Simulation summary

hexagonal O₃W in P6/mmm was studied in WC, where its heat of formation equals -2.22 eV per atom. Experiment gives O3W (P21/c) a formation enthalpy of -201.45 kcal/mol, or -2.1839 eV/atom (298 K, yellow form).
Within DFT (PBEsol), CoGeNiSi in P2₁/m is found to have a heat of formation of -0.47 eV per atom.
NiPdZn₂ in Pmmm (+3.6% [100]/[001] shear strain) was studied in DFT (PBE) (remark: without LO-TO splitting), where its highest optical phonon frequency at Γ equals 222 1/cm.
Ti3MoSi3Ge in Pmm2 (-2.4% biaxial strain in the (001) plane) was studied in DFT (PBEsol), where its average DOS within approximately ±0.2 eV of the Fermi level equals 0.615 states/eV per atom, its strain energy per atom equals 8.537 meV/atom and its direction-averaged in-plane stress σip (positive for tension) equals -3.417 GPa.
Cl₆Mg₂Zn in C2/m (under biaxial strain of -1% in the (001) plane) was studied in PBE+D3(BJ), where its lowest Γ-point phonon frequency excluding acoustic modes (imaginary reported as negative) equals 86.95 1/cm, its mean high-frequency relative permittivity equals 3.115 and its n_avg (long-wavelength limit, mean over directions) equals 1.765.
N₄TaZr₃ in R3̄m was studied in r²SCAN+rVV10, where its average DOS within approximately ±0.2 eV of the Fermi level equals 0.339 states/eV per atom.
Within DFT (PBEsol), Mg₅O₆Zn in C2/m (+2.4% (001) biaxial strain, out-of-plane dimension fixed) is found to have a strain energy per atom of 11.75 meV/atom and a direction-averaged in-plane stress σip (positive for tension) of 8.206 GPa.
CNbTa in P3m1 (under biaxial strain of +3% in the (101̄0) plane) was studied in RPBE, where its strain energy per atom equals 32.50 meV/atom and its direction-averaged in-plane stress σip (positive for tension) equals 11.41 GPa.
ClHLi₂ in R3̄m (uniaxially strained by +1% along [11̄00]) was studied in DFT (PBEsol), where its theoretical minimum direct energy gap equals 3.829 eV.
Within DFT (PBEsol), HfTi3O8 in P2 (+2.25% biaxial strain in the (001) plane) is found to have a theoretical band gap of 2.60 eV.
Within DFT (PBE), Co₃FeNi₃Ru in P4̄m2 (uniaxially strained by -2% along [100]) is found to have a cell volume per atom of 11.4 Å3/atom.
A two-dimensional (2D) nanosheet of PtS₄Sn (lattice parameters set to SnPtSe₄ values) was studied in DFT (PBE), where its IP equals 6.30 eV.
GeN₈Si₅ in Pm (under biaxial strain of -3% in the (001) plane) was studied in DFT-LDA, where its theoretical band gap equals 3.92 eV.
Within PET-OMat-S (machine-learned potential), AuCl₆K₂P in Fm3̄m is found to have an elastic stiffness constant C11 of 17.77 GPa, an elastic stiffness constant C12 of 34.79 GPa and an elastic stiffness constant C44 of 5.64 GPa.
Al₂AsP in P4̄m2 (+3% [001]/[110] shear strain) was studied in DFT (PBE), where its static dielectric constant ε0 equals 11.0.
Within HSE06 hybrid DFT, N₂NbTa in Pc is found to have a theoretical minimum direct energy gap of 1.310 eV.
Within DFT (PBEsol), CoNiSn2 in Pmm2 is found to have an average DOS within approximately ±0.2 eV of the Fermi level of 0.602 states/eV per atom, a mean magnitude of the group velocity on the Fermi surface of 3.072 10⁵ m/s, a spin polarization P close to the Fermi level of -45.94 % and a largest on-site spin moment of 0.314 μB.
Within DFT (PBEsol), Ta2NbC3 in P-62m (at 4 GPa) is found to have a theoretical band gap of 0.00 eV.
GaInO₄Zn in R3m (under biaxial strain of -0.8% in the (0001) plane) was studied in PET-OMat-S+D3(BJ) (machine-learned potential), where its strain energy per atom equals 1.292 meV/atom and its direction-averaged in-plane stress σip (positive for tension) equals -2.163 GPa.
Within r2SCAN meta-GGA, rhombohedral BaO₃Ti (remark: doubtful: it includes the strain energy of another functional's geometry) is found to have a total energy with respect to the P4mm structure of -0.80 meV/atom.
dolomite C₂CaMgO₆ in R3̄ was studied in PET-OMAD-S (machine-learned potential), where its cell volume per atom equals 10.6 Å3/atom. When it is measured, the volume is 10.67 Å³/atom (diffraction).
Within HSE06@PBE, HfGeO4 in I-4m2 is found to have a theoretical minimum direct energy gap of 5.380 eV.
Within DFT (PBEsol), BiO₃Ru in R3c (ε = +1.5% along [0001], all other strain components zero) is found to have an average DOS within approximately ±0.2 eV of the Fermi level of 0.721 states/eV per atom.
Within r2SCAN meta-GGA, O₃SnSr in P6₃mc is found to have a hole eff. mass (directional harmonic avg.) of 2.015 m0.
CuKO in P4/mmm was studied in DFT (PBE), where its cell volume per atom equals 19.8 Å3/atom. Experiment gives CuKO (I-4m2) a volume of 19.82 Å³/atom (diffraction).
Within PET-OMat-S (machine-learned potential), CsCl-type FeRh (remark: without LO-TO splitting) is found to have a highest optical phonon frequency at Γ of 191 1/cm.
Within r2SCAN meta-GGA, YCdInO4 in R3m is found to have a cell volume per atom of 15.1 Å3/atom.
Within DFT (PBEsol), N₈Si₅Zr in I4̄ is found to have a cell volume per atom of 10.5 Å3/atom.
Be₃CS in P3m1 was studied in PBE+D3(BJ), where its heat of formation equals -0.12 eV per atom.
Within DFT (PBEsol), AlGa₄P₅ in R3m (+6.75% [112̄0]/[11̄00] shear strain) is found to have a theoretical band gap of 0.89 eV.
Within r2SCAN meta-GGA, MgSeTe₃Zn₃ in P3m1 (under 3 GPa) is found to have a unit cell dimension a of 4.208 angstrom, a unit-cell parameter c of 13.94 angstrom, a crystal density of 5.301 g/cm³, a ⟨dNN⟩ of 2.566 angstrom and an average Mg-site bond length (4 nearest neighbors) of 2.641 angstrom.
HfS₂Se₂Sn in Pm (under biaxial strain of +0.8% in the (100) plane) was studied in PET-OMAD-S+D3(BJ) (machine-learned potential), where its cell volume per atom equals 22.4 Å3/atom.